Simulation summary

monoclinic samarium niobate (P2/c) was studied in HSE (remark: 4f levels left out), where its calculated band gap equals 4.95 eV. Experimentally, SmNbO4 (monoclinic fergusonite, C2/c) has a band gap of 4.95 eV (powder, UV-vis diffuse reflectance).
O3-NaRhO2 (R-3m) was studied in r²SCAN, where its bulk modulus equals 135 GPa.
KZnAs (P-6m2) was studied in r²SCAN, where its highest vibration at Γ, without the longitudinal shift equals 243 cm⁻¹, its frequency of the strongest Raman line equals 243 cm⁻¹, its scattering efficiency of the strongest Raman line above 50 cm⁻¹ equals 6640.9 10⁻⁹ per cm and steradian, its scattering efficiency of all the Raman lines above 50 cm⁻¹, longitudinal ones aside equals 7634.0 10⁻⁹ per cm and steradian and its share of the strongest Raman line in the spectrum's area equals 87 %.
Within r2SCAN+rVV10, CsAlH4 (Pnma) is found to have a volume of 18.9 Å³/atom.
Within r²SCAN, hexagonal CaNi3Zn2 (P6/mmm) is found to have a density of 6.60 g/cm³, an energy above competing phases of -12 meV/atom, a cohesive energy of 3.42 eV/atom and a states at Fermi level of 0.53 per eV per atom.
Within r²SCAN, monoclinic KCrSbO6 (P2/c) is found to have a volume of 15.9 Å³/atom.
Within r2SCAN+rVV10, hexagonal BaHSeI (P63mc) is found to have a static dielectric constant of 6.6.
ThAsPo2 (Cmcm) was studied in r2SCAN+rVV10, where its share of sunlight that a flat surface absorbs equals 41 %, its plasmonic quality −ε1/ε2 at 633 nm equals 0.00 and its reflectance at 633 nm equals 47 %.
orthorhombic La3Si3F2 (Amm2) was studied in r2SCAN+rVV10 (remark: the magnetic order is undecided), where its magnetic moment equals 0.10 μB/atom.
monoclinic mercurous tungstate (C2/c) was studied in r²SCAN, where its formation energy equals -1.40 eV/atom. When Hg2WO4 (phase not stated) is measured, the formation enthalpy is -958 kJ/mol (298 K).
CaCl2-type platinum dioxide (temperature: 600, doping: 21) was studied in r²SCAN, where its peak power factor with holes at 600 K for 10 fs equals 83.6 μW/(cm K²), its peak power factor with holes at 600 K for 10 fs along the best axis equals 111.1 μW/(cm K²), its ratio of the best axis's peak power factor with holes at 600 K to the worst axis's at that doping equals 1.7 and its two-signed Seebeck coefficient at 600 K equals 125 μV/K.
cubic KTl2Bi (Fm-3m) was studied in r2SCAN+rVV10, where its width of the hyperbolic range of photon energy equals 0.00 eV, its chroma C* equals 4, its lightness L* equals 81, its redness a* equals -4, its yellowness b* equals 0.00 and its least plasma energy over polarisations equals 2.47 eV.
Within r²SCAN, trigonal CaThBe2Si2 (P-3m1) is found to have a resistivity at 300 K of a square wire 8 nm wide in r2SCAN of 53.9 μΩ cm.
cubic BiSbO3 (F-43m) was studied in r2SCAN+rVV10, where its static dielectric constant equals 12.6.
orthorhombic Y2HfN3 (Immm) was studied in PBEsol with the coupling to phonons, where its Sommerfeld coefficient γ equals 3.43 mJ/(mol K²).
Within r²SCAN, monoclinic ScAl3O6 (Cm) is found to have a density of 3.59 g/cm³, an energy above competing phases of 59 meV/atom and a cohesive energy of 6.57 eV/atom.